DFT results

Crystal	Space group	expt.	Functional	Mean atomic volume [Å³/atom]
CuSc2Te2F4	Amm2	-	r2SCAN+rVV10	20.2
Hf$_3$TiN$_5$	P2$_1$/m, #11	-	r2SCAN meta-GGA	12.2
BaCrHfO$_6$	P$\bar{4}$2$_1$m, #113	-	r2SCAN meta-GGA	15.4
Ba$_3$BiO$_6$	P2$_1$/c, #14	-	r2SCAN meta-GGA	18.4
η-Ti$_4$Cu$_2$O	-	volume 13.35 Å³/atom (diffraction)	r2SCAN meta-GGA	13.2
Re$_3$HSe$_4$	P$\bar{1}$, #2	-	r2SCAN+rVV10	20.2
ZnIn$_2$As$_2$Te	Cc, #9	-	r2SCAN meta-GGA	28.5
NbVSe$_4$	P$\bar{6}$m2, #187	-	r2SCAN+rVV10	21.5
La8Be7AlGe4Si4	P63mc	-	r2SCAN meta-GGA	21.1
CuInSn$_2$SiN$_4$	P2$_1$, #4	-	r2SCAN+rVV10	14.8
ScHgAl	P6$_3$/mmc, #194	-	r2SCAN meta-GGA	19.6
TiGeO$_2$	P2/m, #10	-	r2SCAN+U	14.2
LiCuMn$_3$Se$_4$	P$\bar{4}$3m, #215	-	HSE06 hybrid DFT	23.4
PrPtSn	F$\bar{4}$3m, #216	-	r2SCAN meta-GGA	26.2
V$_3$MnO	P4/mmm, #123	-	r2SCAN meta-GGA	12.8
ScAl$_2$N$_3$	P3m1, #156	-	r2SCAN meta-GGA	10.8
NiPdF$_4$	I4$_1$/a, #88	-	r2SCAN+U	12.5
ordered Sn$_{0.5}$Ge$_{0.5}$O$_2$	Cmmm, #65	-	r2SCAN+rVV10	10.7
LiBaInP2	I-4m2	-	HSEsol	22.5
Li4NiCu22	F-43m	-	r2SCAN meta-GGA	11.5
Ba$_2$GaSe$_3$	C2/m, #12	-	r2SCAN meta-GGA	34.7
Ba3V2O7	I4/mmm	-	r2SCAN+U	14.0
SrCrSi	P4/nmm, #129	-	r2SCAN meta-GGA	23.2
WSb$_2$F	C2/m, #12	-	r2SCAN+rVV10	22.6